Task: estimate the B3PW91 result for a Sn-for-Zn substitution (Sn_{Zn}) in orthorhombic ZnSiN2 in Pna2_1 (1-in-8 replacement).
Answer: calculated energy gap between occupied and unoccupied states 2.615 eV

Q: What does PBEsol give for the (10-10) facet of TiRuP in P-62m (5.4 Å thick layer)?
A: The surface energy γ is 2.67 J/m².

Task: estimate the HSE06 result for InAl2GaBP5 in Cm.
Answer: calculated band gap 1.04 eV

Task: estimate the LDA result for As substituting for Se (next to 3 Al) in a sheet of InAlSe3 (8.33% As) (remark: doubtful).
Answer: E_vac − E_F 6.35 eV

Q: What does HSE06 give for neutral antisite As on the Cr sublattice (As_{Cr}) in CrAsTe in P2_13 (pure-element reservoirs, 24-atom supercell) (remark: doubtful: it includes the strain energy of another functional's geometry)?
A: The defect formation energy is 1.77 eV.

Q: What does AM05 give for Na3LiO4 in Cm (remark: doubtful: the cell and its end members may not have kept one structure)?
A: The alloy formation enthalpy from the C2/m parent compounds LiO and NaO is 38.13 meV per atom.

Task: estimate the optPBE-vdW result for a neutral N monovacancy (V_{N}) (next to 3 Al and 1 Ga) in GaAl6BN8 in F-43m (pure-element reservoirs, 32-atom supercell) (remark: doubtful: it includes the strain energy of another functional's geometry).
Answer: defect formation energy 4.92 eV

Q: What does vdW-DF2 give for a neutral Au monovacancy (V_{Au}) in Mg2Au2Ag in P4/mbm (supercell size: 30 atoms)?
A: The average DOS within approximately ±0.4 eV of the Fermi level is 0.338 states/eV per atom.

Task: estimate the MS0 result for a neutral Cd monovacancy (V_{Cd}) (next to 6 O) in Cd5B3O9F in Cm (pure-element reservoirs, 36-atom supercell) (remark: doubtful: it includes the strain energy of another functional's geometry).
Answer: defect formation energy 4.52 eV

Q: What does PET-OMat-S (machine-learned potential) give for antiperovskite Fe3NiN?
A: The isotropic aggregate V_P is 4.987 km s⁻¹, the S-wave velocity of the polycrystalline material is 2.386 km s⁻¹ and the Debye temperature from elastic constants is 362.4 K.

Q: What does HSE06 give for a Mo-for-Nb substitution (Mo_{Nb}) in NbV2 in Fd-3m (1-in-8 replacement)?
A: The average DOS within approximately ±0.4 eV of the Fermi level is 0.976 states/eV per atom.

Task: estimate the LDA result for the (110) facet of Heusler TiCo2Sn in Fm-3m (6.4 Å thick layer) (remark: doubtful: it includes the strain energy of another functional's geometry).
Answer: surface energy γ 2.04 J/m²

Q: What does HISS give for CsMnF4 in P4/n?
A: The calculated largest energy gap near the Fermi level is 5.106 eV, the calculated energy gap between occupied and unoccupied states is 5.106 eV and the largest single-site spin moment (m_max) is 3.462 μB.
In the lab, it shows an ordered moment of 4 μB (for Mn, 2.2 K, neutron powder diffraction).

Task: estimate the LDA result for the (100) facet of LaCuNiGe2 in P4/nmm (8.4 Å thick layer).
Answer: average DOS within approximately ±0.2 eV of the Fermi level 0.640 states/eV per atom

Q: What does r2SCAN give for neutral antisite Sc on the In sublattice (Sc_{In}) (site 1 of 3) in YSc2In3N6 in P4mm (pure-element reservoirs, 48-atom supercell)?
A: The defect formation energy is -4.43 eV.

Task: estimate the r²SCAN+SOC result for a neutral Al-on-Cu antisite in IrCu2Al9 in P4/mmm (48-atom cell).
Answer: average DOS within approximately ±0.4 eV of the Fermi level 0.334 states/eV per atom

Q: What does r2SCAN give for Mo2V3Co in R-3m?
A: The bulk elastic modulus is 238 GPa.

Task: estimate the r2SCAN result for PtCo3Ni in Cm.
Answer: average DOS within approximately ±0.4 eV of the Fermi level 0.957 states/eV per atom, spin polarization near the Fermi level -67.70 %, isotropic shear modulus μ (Hill approximation) 102.6 GPa, Young's modulus E in the Hill approximation 266.5 GPa, largest single-site spin moment (m_max) 2.022 μB and ν_VRH 0.299

Task: estimate the HSE06 result for a Co-for-Pd substitution (Co_{Pd}) in Pd2Sn4Sb in R-3m (1-in-8 replacement) (remark: doubtful).
Answer: ΔE_sub 1.86 eV

Task: estimate the rVV10 result for Ta3Te2 in I4/mmm (remark: without LO-TO splitting).
Answer: highest-frequency Γ mode without LO–TO splitting 196 cm-1

Q: What does HSE06 give for a Cd-for-Tl substitution (Cd_{Tl}) in RbTlI2 in R-3m (1-in-7 replacement)?
A: The calculated largest energy gap near the Fermi level is 1.783 eV, the calculated energy gap between occupied and unoccupied states is 1.033 eV and the total spin magnetic moment of the cell is 1 μB.

Q: What does WC give for a Co-for-Ni substitution (Co_{Ni}) in NiSi2 in I4/mmm ((001)-oriented, in-plane biaxial strain of -0.75%, 1 of 8 sites doped) (remark: doubtful: it includes the strain energy of another functional's geometry)?
A: The ΔE_sub is -0.73 eV.

Q: What does HSE06+D3(BJ) give for a neutral Ga vacancy (site 1 of 4) in Ga4Se3S in Pmn21 (32-atom cell, from the pure elements) (remark: doubtful: it includes the strain energy of another functional's geometry)?
A: The defect formation energy is 3.10 eV.

Task: estimate the r²SCAN+rVV10 result for an In-for-Au substitution (In_{Au}) (next to 6 Sb) in Au4GeSb3 in Pm-3m (1-in-16 replacement).
Answer: ΔE_sub 0.03 eV